How well do first-principles methods describe Lu2Zn17 (R-3m)?

Lattice constant c. Calculations give 12.83 Å with PBEsol, 13.12 Å with PBE and 12.9 Å with r²SCAN. Measurements give 13.102 Å (diffraction).

Volume. Calculations give 15.9 Å³/atom with PBE, 14.4 Å³/atom with AM05, 14.92 Å³/atom with PBEsol, 15.86 Å³/atom with PET-OMat-S (machine-learned potential), 15.95 Å³/atom with SevenNet-0 (machine-learned potential), 15.15 Å³/atom with r²SCAN and 14.96 Å³/atom with PET-OMAD-S (machine-learned potential). Measurements give 15.85 Å³/atom (diffraction).

Lattice constant a. Calculations give 8.812 Å with r²SCAN, 8.75 Å with PBEsol and 8.932 Å with PBE. In the lab it is 8.922 Å (diffraction structure determination).